DFT results

formula, symmetry, system, experiment, functional, remark, result
CsRbLi2Br4, Amm2, -, -, HISS, -, computed widest gap near the Fermi level 6.096 eV; computed gap between filled and empty levels 6.096 eV
Ga₅Al₂P₄As₃, R3m, "point defect Cd_Al (next to 1 As and 3 P), 1 in 6", -, HSE06, -, computed widest gap near the Fermi level 1.827 eV; computed gap between filled and empty levels 0.000 eV
Na₂GaI₃, Immm, -, -, HSE06, -, computed widest gap near the Fermi level 3.263 eV; computed gap between filled and empty levels 3.263 eV
ThCoSb, F4̄3m, -, -, r2SCAN+rVV10, -, computed widest gap near the Fermi level 0.758 eV; computed gap between filled and empty levels 0.758 eV
ordered In₀.₅Al₀.₅P₀.₈₇₅As₀.₁₂₅, Pm, "point defect V_In⁰ (site 3 of 4), 32-atom cell", -, PBEsol+D3(BJ), -, computed widest gap near the Fermi level 0.891 eV; computed gap between filled and empty levels 0.000 eV
monoclinic ZnWO₄, -, "point defect Cd_Zn, 1 in 4", -, HSE06, -, computed widest gap near the Fermi level 4.553 eV; computed gap between filled and empty levels 4.553 eV
KAuO2, Cmcm, "neutral K vacancy, 48-atom cell", -, HSE06, -, computed widest gap near the Fermi level 2.940 eV; computed gap between filled and empty levels 0.000 eV; net spin moment of the cell 1 μB; largest spin moment on one atom 0.050 μB
SrCuInSe₃, P2₁/m, "point defect V_Cu⁰, 24-atom cell", -, DD-RSH-CAM, -, computed widest gap near the Fermi level 1.171 eV; computed gap between filled and empty levels 0.000 eV
Sc₃AuO₆, P1̄, -, -, LDA, -, computed widest gap near the Fermi level 1.759 eV; computed gap between filled and empty levels 1.759 eV
ordered PbS₀.₂₅Se₀.₇₅, P4/mmm, -, -, HSE06, -, computed widest gap near the Fermi level 0.828 eV; computed gap between filled and empty levels 0.828 eV
ZrO₂, P4₂/nmc, "point defect Mn_Zr, 1 in 8", "undoped ZrO2 (tetragonal, P42/nmc): band gap 5.8 eV", DD-RSH-CAM, -, computed widest gap near the Fermi level 4.060 eV; computed gap between filled and empty levels 4.060 eV; net spin moment of the cell 3 μB; largest spin moment on one atom 3.415 μB
Ge2AlTaO6, -, "Bi substituting for Ge in a sheet, 1 in 6", -, HSE06, -, computed widest gap near the Fermi level 2.605 eV; computed gap between filled and empty levels 1.170 eV; net spin moment of the cell 1 μB; largest spin moment on one atom 0.317 μB
Hg₆Zn₃TeS₅Se₃, Cm, far pair, -, HSE06, -, computed widest gap near the Fermi level 0.752 eV; computed gap between filled and empty levels 0.752 eV
Sr₂Sb, I4/mmm, "point defect Sn_Sb, 1 in 10", -, SCAN, -, computed widest gap near the Fermi level 0.421 eV; computed gap between filled and empty levels 0.000 eV
TiSi₂C₃, Cm, "point defect Al_Si (site 1 of 4), 1 in 16", -, HSE06, -, computed widest gap near the Fermi level 1.334 eV; computed gap between filled and empty levels 0.784 eV; net spin moment of the cell 1 μB; largest spin moment on one atom 0.283 μB
Rb₂ScAgF₆, R3̄, "point defect Cd_Sc, 1 in 4", -, r2SCANh, -, computed widest gap near the Fermi level 3.729 eV; computed gap between filled and empty levels 0.000 eV; net spin moment of the cell 1 μB; largest spin moment on one atom 0.220 μB
K₂FeC₄O₄, Fddd, -, -, DD-PBE0, -, computed widest gap near the Fermi level 6.265 eV; computed gap between filled and empty levels 6.265 eV
SiP₂, -, "point defect Se_P (site 2 of 4) in a sheet, 1 in 32", -, HSE06, -, computed widest gap near the Fermi level 1.957 eV; computed gap between filled and empty levels 0.000 eV
IrPTe, Pca2₁, "point defect S_P, 1 in 8", -, HSE06, -, computed widest gap near the Fermi level 0.985 eV; computed gap between filled and empty levels 0.000 eV
Cs₂NaTlF₆, Fm3̄m, "point defect O_F, 16.7% O", -, HSE06, "doubtful: the run may have ended in a false, metastable or unconverged electronic or spin state", computed widest gap near the Fermi level 3.027 eV; computed gap between filled and empty levels 0.000 eV
YLuO₃, R3̄, "point defect Ti_Y, 1 in 6", -, HSE06, -, computed widest gap near the Fermi level 3.014 eV; computed gap between filled and empty levels 2.737 eV; net spin moment of the cell 1 μB; largest spin moment on one atom 0.770 μB
BaV₃O₈, P2₁/m, -, -, PBEsol, doubtful, computed widest gap near the Fermi level 1.713 eV
kesterite Cu₂ZnSnSe₄, I4̄, -, band gap 1.0 eV, HSE06, -, computed widest gap near the Fermi level 0.796 eV; computed gap between filled and empty levels 0.796 eV
BiS₂, C2/m, "point defect Sb_Bi (site 1 of 2), 1 in 12", "undoped BiS2 (C2/m): optical gap 1.1 eV (at an unstated temperature, by UV-Vis-NIR spectroscopy)", rVV10, -, computed widest gap near the Fermi level 0.964 eV; computed gap between filled and empty levels 0.964 eV